{"compound": "NaAg2AuS2", "space_group": "C2/m", "method": "DFT-HSE06", "cell length a [Å]": 11.37, "b lattice parameter [Å]": 5.495, "c lattice constant [Å]": 5.450, "theoretical density [g/cm³]": 4.902, "mean nearest-neighbor separation [Å]": 2.506, "Na–neighbour distance averaged over the 18 closest atoms [Å]": 3.932}
{"compound": "Sr2TiNbO6", "space_group": "I4/m", "method": "DFT-r2SCAN", "cell length a [Å]": 5.604, "c lattice constant [Å]": 7.970, "theoretical density [g/cm³]": 5.467, "mean nearest-neighbor separation [Å]": 2.121, "distance from niobium to the closest atom in its first coordination shell [Å]": 2.002, "maximum distance from Nb to its first-shell neighbors [Å]": 2.004}
{"compound": "thallium(I) orthovanadate", "space_group": "Imm2", "method": "DFT-r2SCAN", "cell length a [Å]": 5.881, "b lattice parameter [Å]": 8.235, "c lattice constant [Å]": 6.495, "theoretical density [g/cm³]": 7.686, "mean nearest-neighbor separation [Å]": 2.013}
{"compound": "GaAl2PSb2", "space_group": "P3m1", "system": "ε_biax = +3.6% in the (0001) plane", "method": "DFT-r2SCAN", "cell length a [Å]": 4.361, "c lattice constant [Å]": 10.14, "theoretical density [g/cm³]": 3.960, "mean nearest-neighbor separation [Å]": 2.554, "distance from aluminum to the closest atom in its first coordination shell [Å]": 2.362, "maximum distance from Al to its first-shell neighbors [Å]": 2.676}
{"compound": "GaGeSb", "space_group": "P-3m1", "method": "DFT-r2SCAN", "cell length a [Å]": 4.236, "c lattice constant [Å]": 10.42, "theoretical density [g/cm³]": 5.415, "mean nearest-neighbor separation [Å]": 2.546}
{"compound": "MgFe2O3", "space_group": "C2/m", "method": "DFT-r2SCAN", "remark": "not the ground state", "cell length a [Å]": 5.144, "b lattice parameter [Å]": 9.105, "c lattice constant [Å]": 2.955, "theoretical density [g/cm³]": 5.262, "mean nearest-neighbor separation [Å]": 2.104, "β angle of the conventional unit cell [°]": 122.9}
{"compound": "RbTl2NbSe4", "space_group": "I-42m", "method": "DFT-HSE06", "cell length a [Å]": 7.975, "c lattice constant [Å]": 8.481, "theoretical density [g/cm³]": 5.559, "mean nearest-neighbor separation [Å]": 2.747, "distance from rubidium to the closest atom in its first coordination shell [Å]": 3.541, "maximum distance from Rb to its first-shell neighbors [Å]": 4.241}
{"compound": "Sn3Si6C", "space_group": "Imm2", "system": "pressurized to 2 GPa", "method": "DFT-r2SCAN", "cell length a [Å]": 3.875, "b lattice parameter [Å]": 3.901, "c lattice constant [Å]": 28.16, "theoretical density [g/cm³]": 4.188, "mean nearest-neighbor separation [Å]": 2.326, "distance from tin to the closest atom in its first coordination shell [Å]": 2.284}
{"compound": "Mg2Rh", "space_group": "C2/c", "method": "DFT-r2SCAN", "cell length a [Å]": 8.299, "b lattice parameter [Å]": 4.950, "c lattice constant [Å]": 6.172, "theoretical density [g/cm³]": 5.123, "mean nearest-neighbor separation [Å]": 2.692, "β angle of the conventional unit cell [°]": 129.2}
{"compound": "Mg2Cd3Se2Te3", "space_group": "Imm2", "system": "pressurized to 2 GPa", "method": "DFT-r2SCAN", "cell length a [Å]": 4.436, "b lattice parameter [Å]": 4.438, "c lattice constant [Å]": 31.02, "theoretical density [g/cm³]": 5.039, "mean nearest-neighbor separation [Å]": 2.674}
{"compound": "seleninyl fluoride", "space_group": "P21/m", "system": "pressurized to 4 GPa", "method": "HSE06+D3", "cell length a [Å]": 3.859, "b lattice parameter [Å]": 6.904, "c lattice constant [Å]": 4.393, "theoretical density [g/cm³]": 4.033, "mean nearest-neighbor separation [Å]": 1.668, "distance from fluorine to the closest atom in its first coordination shell [Å]": 1.757}
{"compound": "copper germanium telluride", "space_group": "Imm2", "system": "ε_[001] = -1.5%, uniaxial", "method": "DFT-r2SCAN", "cell length a [Å]": 4.320, "b lattice parameter [Å]": 12.70, "c lattice constant [Å]": 5.843, "theoretical density [g/cm³]": 6.036, "mean nearest-neighbor separation [Å]": 2.563, "distance from germanium to the closest atom in its first coordination shell [Å]": 2.614, "measured": "Cu2GeTe3 (Imm2): a = 4.212 Å (X-ray powder diffraction, on the paper's own axes); unstrained Cu2GeTe3 (phase not stated): density 5.95 g/cm³ (300 K)"}
{"compound": "TaReSi", "space_group": "P-62m", "method": "DFT-r2SCAN", "cell length a [Å]": 6.827, "c lattice constant [Å]": 3.287, "theoretical density [g/cm³]": 14.84, "mean nearest-neighbor separation [Å]": 2.528}
{"compound": "Sc4ZrHg", "space_group": "P4/mmm", "method": "DFT-r2SCAN", "cell length a [Å]": 3.245, "c lattice constant [Å]": 13.37, "theoretical density [g/cm³]": 5.565, "mean nearest-neighbor separation [Å]": 3.125, "Hg–neighbour distance averaged over the 8 closest atoms [Å]": 3.043}
{"compound": "RhIn2", "space_group": "I4/mcm", "method": "DFT-r2SCAN", "remark": "doubtful: the cell's symmetry or starting geometry may have kept it from a lower structure", "cell length a [Å]": 6.413, "c lattice constant [Å]": 5.905, "theoretical density [g/cm³]": 9.096, "mean nearest-neighbor separation [Å]": 2.753, "In–neighbour distance averaged over the 4 closest atoms [Å]": 2.753}
{"compound": "In2Se", "space_group": "P-3m1", "method": "DFT-r2SCAN", "cell length a [Å]": 4.135, "c lattice constant [Å]": 5.550, "theoretical density [g/cm³]": 6.234, "mean nearest-neighbor separation [Å]": 2.946, "measured": "In2Se (phase not stated): density 6.17 g/cm³"}